Ir2CoAl3 in C2/m, +2.4% uniaxial strain along [010]
functional: SevenNet-0 (machine-learned potential)
mean atomic volume: 13.2 Å³ per atom

Ge2SiN4 in P21/m, +1.6% biaxial strain in the (001) plane
functional: PET-OMAD-S+D3(BJ) (machine-learned potential)
mean atomic volume: 11.8 Å³ per atom

FeCoNi in P3m1, -1.5% uniaxial strain along [0001]
functional: MEAM (force field)
mean atomic volume: 11.2 Å³ per atom

HfSiSe (hafnium silicon selenide) in P4/nmm
functional: vdW-DF-cx
mean atomic volume: 18.1 Å³ per atom
experiment: volume = 18.27 Å³/atom (diffraction)

ZrTiO4 (zirconium titanate) in I-4m2
functional: PBEsol
mean atomic volume: 12.8 Å³ per atom

TaVS5 in I4mm, at 1.5 GPa
functional: PET-OMat-S (machine-learned potential)
mean atomic volume: 31.1 Å³ per atom

Ge4Si in Imma, -1.5% biaxial strain in the (010) plane
functional: PET-MAD-S 1.6 (machine-learned potential)
mean atomic volume: 21.9 Å³ per atom

TiTaCu2 in Fm-3m
functional: PBE
mean atomic volume: 14.9 Å³ per atom